DFT results

hexagonal close-packed Ir; GGA-PBEsol; DOS near E_F (about ±0.2 eV) 1.156 states/eV per atom
ScAlO3 (scandium aluminum oxide) in Cm; SevenNet-l3i5 (machine-learned potential); softest optical mode frequency at q = 0 (negative if unstable) 43.88 1/cm
PbTiO2S in P4/mmm, pressurized to 2.5 GPa; GGA-PBEsol; ΔV/V -1.978 %
corundum-type In2O3 in R-3c, (0001) plane strained biaxially by +1.2%; GGA-PBEsol; volume 13 Å³ per atom; vs expt.: unstrained In2O3 (R-3c): volume = 12.61 Å³/atom (diffraction)
Mn2Sb (manganese antimonide) in P4/nmm, [001]–[110] shear strain: +2.25%; GGA-PBEsol (remark: not the ground state; doubtful); average nearest-neighbor distance ⟨d_NN⟩ 2.622 angstrom
Ag5CuSn2 intermetallic in Pmm2, -0.5% [010] uniaxial strain; PBEsol+D3; DOS near E_F (about ±0.2 eV) 0.281 states/eV per atom
ordered NbAs0.25P0.75 in P1; GGA-PBEsol (remark: doubtful: it includes the strain energy of another functional's geometry); formation energy from the elements -1.0 eV atom⁻¹
ScGe2NbO8 in I-4, -1% uniaxial strain along [001]; GGA-PBE (remark: doubtful); harmonic mean of the directional hole effective masses 4.044 m_0
ScBiTi2O6 (scandium bismuth titanium oxide) in R3; GGA-PBE; formation energy from the elements -2.6 eV atom⁻¹
SnWO5 (tin tungsten oxide) in Pmc2_1; PBE+U; electron band mass 1.55 m_0
Ni3Al2 intermetallic in P4/mmm, +2.25% equibiaxial strain in (001), other strain components zero; GGA-PBEsol (remark: doubtful); highest spin magnetic moment among all atomic sites 0.179 μ_B
AlBNAs in P-6m2, -2% uniaxial strain along [11-20]; PBE+D3(BJ); volume 15 Å³ per atom
Fe8Co7Ni intermetallic in P4/mmm; MACE-MPA-0 (machine-learned potential); bulk modulus 203 GPa
Ruddlesden-Popper Sr2ZrO4, ε = +1% along [110], all other strain components zero; r²SCAN; E_strained − E_unstrained 0.869 meV per atom; tension-positive uniaxial stress 2.074 GPa
Zr2MoRu3Si3 (zirconium molybdenum ruthenium silicide) in Amm2, -2% [100] uniaxial strain; r²SCAN; a-axis lattice constant 3.646 angstrom; lattice constant b 11.07 angstrom; length of lattice vector c 6.744 angstrom; calculated density 8.123 g/cc; average nearest-neighbor distance ⟨d_NN⟩ 2.527 angstrom; distance from silicon to the closest atom in its first coordination shell 2.377 angstrom
TiSiO4 in Cmmm; GGA-PBEsol; calculated minimum direct band gap 1.046 eV
SnO2 (tin oxide), ultrathin sheet, +1% in-plane uniaxial strain perpendicular to the shortest lattice vector; GGA-PBEsol; average nearest-neighbor distance ⟨d_NN⟩ 2.094 angstrom; thickness excluding van der Waals radii 1.997 angstrom; distance from tin to the closest atom in its first coordination shell 2.094 angstrom; maximum distance from Sn to its first-shell neighbors 2.109 angstrom; in-plane transverse strain -0.272 %
Cr3Se4 (chromium selenide), ultrathin sheet, uniaxial strain of +2% parallel to the shortest primitive vector, no Poisson relaxation; LDA; DOS near E_F (about ±0.2 eV) 0.467 states/eV per atom; spin polarization P close to the Fermi level 90.62 %; highest spin magnetic moment among all atomic sites 3.834 μ_B; E_strained − E_unstrained 2.264 meV per atom; uniaxial stress (tension positive) 2.184 N/m
Li4BiH4 (lithium bismuth hydride) in I4/m; rSCAN; DOS near E_F (about ±0.2 eV) 0.195 states/eV per atom
α-CsCl in Pm-3m; GGA-PBE; volume 37 Å³ per atom; vs expt.: volume = 35.04 Å³/atom (diffraction)
rock-salt SnTe in Fm-3m; LDA (remark: without LO-TO splitting); highest phonon wavenumber at q = 0 (without LO–TO splitting) 32 1/cm; vs expt.: zone-centre TO phonon = 3.2 meV (rock salt, 4 K)
Hf3Zr2C5 in C2/m, -0.8% uniaxial strain along [001]; GGA-PBE; DOS near E_F (about ±0.2 eV) 0.143 states/eV per atom; E_strained − E_unstrained 1.040 meV per atom; tension-positive uniaxial stress -3.163 GPa
ordered CGe0.5Si0.5 in C2/m, pressurized to 6 GPa; TPSS; DOS near E_F (about ±0.2 eV) 0.153 states/eV per atom
InSbS3 in R3m; PET-OMAD-S+D3(BJ) (machine-learned potential); bulk modulus 50 GPa